Simulation summary

monoclinic V₃BaO₈ in No. 11, oxygen-site nitrogen (site 3 of 6), site fraction 1/32 by r²SCAN => unit-cell parameter a 7.393 Å, b lattice parameter 5.506 Å, lattice parameter c 8.292 Å, mean dopant-site bond length (CN = 2) 1.764 Å, atomic volume change ΔΩ/Ω_0 -0.087 %
trigonal CrLiRb₂Br₆ in No. 164, (101̄0)-oriented surface, 12.6 Å slab by r2SCAN+rVV10 => maximum spin magnetic moment on a single atom 2.945 μB
cubic Pb₆YSr in No. 225 by PET-OMAD-S (machine-learned potential) => transverse acoustic velocity v_T in polycrystalline form 1.295 km s⁻¹, θ_D^el 140.9 K
CoPt in P-3m1, (10-10) surface, 9.2 Å film by GGA-PBEsol (remark: doubtful: the cells may differ in a second way, such as a distortion that only some of them made, so their differences needn't come from the stated change) => magnetization M 1.07 μB per atom
YCuZn in P-62m, (10-10) surface, 12.2 Å film by GGA-PBEsol => calculated band-gap energy 0.00 eV
HfTa2Nb2C5 in C2/m, (100) surface, 10.6 Å film by r²SCAN => density of states within about 0.2 eV of the Fermi energy 0.341 states/eV per atom
TaS2H in R3m, P substituting for S (site 1 of 2), 1 in 14 by LAK (remark: doubtful: it includes the strain energy of another functional's geometry) => substitution energy E_sub 2.70 eV
orthorhombic BiCaLi in No. 62, (100)-oriented surface, 15.4 Å slab by MACE-MPA-0 (machine-learned potential) => specific surface energy 0.80 J m-2
rhombohedral Co₄SrO₈ in No. 166, neutral cobalt self-interstitial, calculated in a cell of 26 atoms by HSE => density of states within about 0.4 eV of the Fermi energy 0.181 states/eV per atom, spin polarisation of the electronic states near the Fermi level -3.18 %, total spin moment m_s of the cell 4.89 μB, maximum spin magnetic moment on a single atom 2.599 μB
cubic Ge₅Sb₃ in No. 221 by AM05 (remark: doubtful) => density of states within about 0.4 eV of the Fermi energy 0.485 states/eV per atom
rhombohedral NiI₃ in No. 148, free-standing 2D crystal, 2-layer-thick film by LDA => workfunction 5.61 eV
trigonal Ca₂SrO₃ in No. 164 by LDA => volume 14.2 A^3/atom
monoclinic Ti₃Nb₂C₅ in No. 12, neutral interstitial hydrogen, calculated in a cell of 30 atoms by r2SCAN+SOC => density of states within about 0.4 eV of the Fermi energy 0.281 states/eV per atom
Zr₂Hf₃Se₁₀, neutral hafnium-on-zirconium antisite defect in a sheet, calculated in a cell of 30 atoms by HSE => ionization energy 5.99 eV
hexagonal In₃AgZr₅ in No. 193, neutral missing zirconium atom (14-fold site), calculated in a cell of 36 atoms by LDA => density of states within about 0.4 eV of the Fermi energy 0.912 states/eV per atom
D03 WTa₃ in No. 225 by HSE => calculated band-gap energy 0.00 eV
orthorhombic CuAgLa₂ in No. 31, (010)-oriented surface, 7.5 Å slab by r²SCAN => specific surface energy 0.96 J m-2
hexagonal lanthanum tribromide by GW (G0W0@r2SCAN) => calculated maximum bandgap in the neighbourhood of the Fermi energy 6.133 eV, calculated highest occupied to lowest unoccupied eigenvalue gap 6.133 eV; vs measured: band gap 5.9 eV
rhombohedral ReCsF₆ in No. 148, fluorine-site oxygen, site fraction 1/18 by GGA-PBEsol => unit-cell parameter a 8.037 Å, lattice parameter c 8.108 Å, average distance from the dopant site to its nearest neighbor 1.689 Å, atomic volume change ΔΩ/Ω_0 0.554 %
tetragonal Sc₂S in No. 129, (101)-oriented surface, 10.1 Å slab by r²SCAN => calculated band-gap energy 0.00 eV
monoclinic HgCd₄SeTe₄ in No. 8, cadmium-site gallium (site 4 of 4), site fraction 1/12 by HSE => calculated maximum bandgap in the neighbourhood of the Fermi energy 0.551 eV, calculated highest occupied to lowest unoccupied eigenvalue gap 0.000 eV
Ca2Ag in I4/mcm by GGA-PBEsol => density of states within about 0.2 eV of the Fermi energy 0.771 states/eV per atom, isotropic shear modulus μ (Hill approximation) 13.53 GPa, E_VRH 35.55 GPa, C11 51.48 GPa, C12 24.18 GPa, C13 22.93 GPa
Ni₃Ti₃GeSi₂, (101̄0) slab, thickness: approx. 10 Å, indexing: ordered cell, substitution: Sn for outermost Si by r²SCAN => density of states within about 0.2 eV of the Fermi energy 0.854 states/eV per atom
rhombohedral ZnSc₃N in No. 167, (101̄0)-oriented surface, 7.1 Å slab by r²SCAN => calculated band-gap energy 0.00 eV
trigonal Nb₃Ti₃Hf₂C₄ in No. 156 by r2SCAN+rVV10+SOC => density of states within about 0.4 eV of the Fermi energy 0.630 states/eV per atom
In3GaAs3Sb in Pm, Zn substituting for In (next to 2 As and 2 Sb), 1 in 12 by r²SCAN => unit-cell parameter a 7.497 Å, b lattice parameter 4.240 Å, lattice parameter c 7.521 Å, mean dopant-site bond length (CN = 4) 2.531 Å, atomic volume change ΔΩ/Ω_0 -1.890 %
Al5As3Sb2 in R3m, neutral As vacancy (site 2 of 3), 40-atom cell, from the pure elements by HSE (remark: doubtful: it includes the strain energy of another functional's geometry) => formation energy 4.36 eV
GaBNP, In substituting for Ga in a sheet, 1 in 8 by HSE => calculated maximum bandgap in the neighbourhood of the Fermi energy 2.256 eV, calculated highest occupied to lowest unoccupied eigenvalue gap 2.256 eV
tetragonal CuK₂O₂ in No. 139, (110)-oriented surface, 10.9 Å slab by LDA (remark: doubtful: it includes the strain energy of another functional's geometry) => specific surface energy 0.44 J m-2
orthorhombic CuPt₅ in No. 65 by PET-OMat-S (machine-learned potential) => lowest zone-center optical phonon frequency (negative if imaginary) 90.50 cm^-1
orthorhombic Mg₈S₃O₂SeTe₂ in No. 25 by WC => calculated band-gap energy 0.00 eV
monoclinic SnGe₃ in No. 10 by r²SCAN => closest contact distance among atoms other than hydrogen 2.448 Å